Simulation summary

* YAgO2 in P6_3/mmc: PBE theoretical density 5.649 g cm⁻³, mean NN distance 2.126 angstrom, length of lattice vector a 3.531 angstrom, unit cell dimension c 12.45 angstrom, average distance from the Y site to its 6 nearest neighbors 2.290 angstrom
* CuPt-ordered Ga2AsSb, pressure: 3 GPa: PBE volume change -4.952 %
* ZrTi2VSi8 in Pmm2: r2SCAN N(E) within ~0.4 eV of E_F 0.367 states/eV per atom
* Ge7Si3 in R3m: GFN1-xTB (tight binding) G_Hill 37.26 GPa, E_VRH 95.60 GPa, stiffness matrix element C11 128.1 GPa, stiffness matrix element C12 49.03 GPa, stiffness matrix element C13 43.29 GPa
* AlTaO4 in P-4m2, pressure: 16 GPa: PBE average volume per atom 9.4 Å^3/atom; vs experiment: AlTaO4 (C2/m) at ambient pressure: volume 11.73 Å³/atom (diffraction)
* TaRu in P4/mmm: PBE length of lattice vector a 3.056 angstrom, unit cell dimension c 3.425 angstrom, theoretical density 14.64 g cm⁻³, mean NN distance 2.757 angstrom; vs experiment: a = 3.155, c = 3.206 Å (diffraction), density 14.83 g/cm³ (L1_0)
* In2ScAlO6 in R-3: PBEsol average volume per atom 11.2 Å^3/atom
* Cd2GeSiO6 in R3: PBEsol average volume per atom 10.9 Å^3/atom
* α-Bi2SeO5, +0.8% biaxial strain parallel to (001): PBE+D3(BJ) elastic strain energy 0.499 meV per atom, direction-averaged in-plane stress σ_ip (positive for tension) 0.618 GPa
* HfZrSi2Se8 in I-4m2: PBE0 calculated min. direct gap 2.471 eV
* InGaAl2Sb4 in P3m1, P3m1 order with 10% unlike pairs: PBEsol ΔE relative to the P3m1 ordered structure (20% unlike pairs) -1.037 meV per atom
* Ba2CuO2Cl in R-3m, -2% biaxial strain in the (0001) plane: PBEsol total (electronic + ionic) dielectric constant 8.5